HISS+SOC predicts that WNbS2Se2 [Cm, #8] has a computed band gap of 0.00 eV.
r2SCAN gives PbGe7 [P3m1] a volume of 24.9 Å³ per atom.
r2SCAN gives Mo5Si [Cmmm, #65] a density of 9.354 g/cm³, a mean distance to the nearest neighbour of 2.678 Å, a lattice constant a of 4.312 Å, a lattice constant b of 13.10 Å, a lattice constant c of 3.191 Å and a mean distance from Mo to its 14 nearest neighbours of 2.874 Å.
PBEsol predicts that NaNbS3 [R-3, #148] has a formation energy of -1.00 eV per atom.
LDA gives Ta8Si3C [P422, #89] a density of states within about 0.4 eV of the Fermi level of 0.542 states/eV per atom.
LDA predicts that Al2TaNbS8 [Immm] has a volume of 18.9 Å³ per atom.
PBEsol gives SrZn2Ga3 [P6/mmm, #191] a lowest optical phonon at the zone centre (negative if imaginary) of 63.60 cm⁻¹, a resistivity from phonons at 300 K (in the basal plane) of 14.36 μΩ cm, a resistivity from phonons at 300 K (along c) of 11.90 μΩ cm, an electron-phonon coupling constant λ of 0.664 and an electrons' mean free path at 300 K of 8.015 nm.
PET-OMat-S (machine-learned potential) gives GaAl2N2P [Cm, #8] an elastic Debye temperature of 657.8 K.
LDA gives PbAt2 [P6_3mc, #186] (+2.4% [11-20] uniaxial strain) a volume of 41.9 Å³ per atom.
PBEsol gives Si2C3 [C2/m] a shear modulus (Hill average) of 145.2 GPa, a Young's modulus (Hill average) of 354.5 GPa, a Poisson's ratio (Hill average) of 0.220, a Vickers hardness (empirical estimate) of 21.93 GPa and a longitudinal speed of sound in a polycrystal of 11.41 km/s.
HISS predicts that CClN [Pmmn] (at 3 GPa) has a computed smallest direct gap of 7.952 eV.
HSE06 gives Pb2TeSe4S2 [C2, #5] a density of states within about 0.2 eV of the Fermi level of 0.369 states/eV per atom.
PBEsol gives BaGa2Te4 [P4/nbm, #125] (remark: doubtful: the gap is so narrow that the bands may be inverted) a mean electron effective mass of 0.20 electron masses.
vdW-DF2 gives HgZn3SeTe3 [R3m, #160] a volume of 32.6 Å³ per atom.
HSE06 gives Ga4Sn2TeS [I-4, #82] a highest zone-centre vibration of the computed cell of 248.4 cm⁻¹ and an energy of mixing from Ga2SnTe and Ga2SnS in the I-42d structure of 12.71 meV/atom.
r2SCAN gives Cu2ZnSnS4 [I-4] (+3.6% biaxial strain in the (001) plane) (remark: without LO-TO splitting) a highest zone-center phonon frequency of 328 cm⁻¹. Experimentally, unstrained Cu2ZnSnS4 (I-4) has a highest zone-centre phonon of 352 cm⁻¹ (single crystal, polarised Raman scattering).
HSEsol+SOC gives NaAgO2 [C2/c, #15] a lowest optical phonon at the zone centre (negative if imaginary) of 119.4 cm⁻¹.
PBEsol gives Zr4RuPd [P4/mmm] (remark: without LO-TO splitting) a highest zone-center phonon frequency of 234 cm⁻¹.
r2SCAN gives Mg3ZrTi2N6 [C2/m, #12] a volume of 10.4 Å³ per atom.
PET-OMAD-S (machine-learned potential) gives Sc2Se3 [R-3, #148] a volume of 23.8 Å³ per atom.
PET-OMat-S (machine-learned potential) predicts that Al3PAsSb [C222, #21] has an elastic Debye temperature of 366.2 K.
B3PW91 gives Ga2AlPAs2 [I-4m2] (at 2 GPa) a computed band gap of 2.50 eV.
PBEsol predicts that MoWRh6 [P-6m2, #187] has a density of states within about 0.4 eV of the Fermi level of 0.746 states/eV per atom, a shear modulus (Hill average) of 155.5 GPa, a Young's modulus (Hill average) of 400.3 GPa, a highest zone-centre vibration of the computed cell of 250.1 cm⁻¹, an energy of mixing from WRh3 and MoRh3 in the P63/mmc structure of -0.480 meV/atom and a Poisson's ratio (Hill average) of 0.287.
PBEsol gives Sc2GaAlN4 [P4/mmm, #123] a mean electron effective mass of 0.29 electron masses.